Calculated properties

* Ti2ZrN3 (space group Immm), biaxially strained by -3% in the (001) plane: DFT (PBE) DOS within ~0.2 eV of EF 0.415 states/eV per atom, strain energy per atom 34.05 meV atom⁻¹, average in-plane stress (tensile positive) -17.86 GPa
* Cd6STe5 (space group P-4m2): PET-MAD-S 1.6 (machine-learned potential) lowest zone-center optical phonon frequency (negative if imaginary) 25.55 1/cm
* ZrHfSe3Te (space group P3m1), biaxially strained by +1% in the (0001) plane: r²SCAN+rVV10 calculated bandgap energy 0.00 eV
* Sn3Pb3S5Se (space group Cm), biaxially strained by -4.5% in the (001) plane: PET-OMat-S (machine-learned potential) cell volume per atom 25.9 Å³ per atom
* VTiBa2S6 (space group P-3m1), biaxially strained by +1.5% in the (11-20) plane: DFT-LDA strain energy per atom 3.614 meV atom⁻¹, average in-plane stress (tensile positive) 1.882 GPa
* NbYO4 (space group P-4m2), under 10 GPa pressure: SevenNet-0 (machine-learned potential) (remark: doubtful) cell volume per atom 11.0 Å³ per atom; vs observed: NbYO4 (C2/c) at ambient pressure: volume 12.22 Å³/atom (diffraction)
* AlYO3 (space group R32), biaxially strained by +2% in the (0001) plane: r2SCAN meta-GGA cell length a 5.455 angstrom, unit-cell edge length c 13.48 angstrom, density 4.700 g cm⁻³, mean nearest-neighbour (NN) spacing 2.020 angstrom, minimum distance from Y to its nearest neighbors 2.162 angstrom, longest center-to-vertex distance in the Y coordination polyhedron 2.424 angstrom; vs observed: unstrained AlYO3 (perovskite, Pnma): density 5.35 g/cm³ (from unit-cell volume)
* Sn3C2Ge (space group P6_3mc), biaxially strained by -0.75% in the (0001) plane: DFT (PBEsol) DOS within ~0.4 eV of EF 0.239 states/eV per atom, strain energy per atom 1.543 meV atom⁻¹, average in-plane stress (tensile positive) -1.310 GPa
* ZrPbO3 (space group P4mm): DFT (PBEsol) (remark: without LO-TO splitting) ω_max(Γ) 554 1/cm
* Li2TaNbO6 (space group R3): DFT-LDA cell length a 5.078 angstrom, unit-cell edge length c 13.69 angstrom, density 6.253 g cm⁻³, mean nearest-neighbour (NN) spacing 1.921 angstrom
* GaGdO3 (space group R3c): MACE-MPA-0 (machine-learned potential) VRH shear modulus G 59.62 GPa, E_VRH 153.6 GPa, C11 278.3 GPa, C12 147.4 GPa, C13 70.92 GPa, C33 113.0 GPa
* CuPdFe2 (space group P3m1): DFT (PBEsol) density 9.439 g cm⁻³, mean nearest-neighbour (NN) spacing 2.560 angstrom, cell length a 2.593 angstrom, unit-cell edge length c 8.510 angstrom, average Cu-site bond length (12 nearest neighbors) 2.597 angstrom
* hexagonal BN, biaxially strained by +1.5% in the (0001) plane: GW (G0W0@PBE) calculated bandgap energy 4.77 eV; vs observed: unstrained BN (hexagonal, P63/mmc): band gap 6.5 eV (approximate)
* Ta2O5 (space group Cmmm), relaxed from Cmmm: DFT (PBE) cell volume per atom 13.8 Å³ per atom; vs observed: Ta2O5 (Pmmm): volume 12.73 Å³/atom (diffraction)
* In2Al2BN5 (space group R3m): PET-OMat-S (machine-learned potential) cell volume per atom 11.8 Å³ per atom
* SnGe2Si3N8 (space group Pm), under uniaxial strain of -1% in the [001] direction: DFT (PBE) longest center-to-vertex distance in the Ge coordination polyhedron 1.886 angstrom, mean transverse normal strain 0.273 %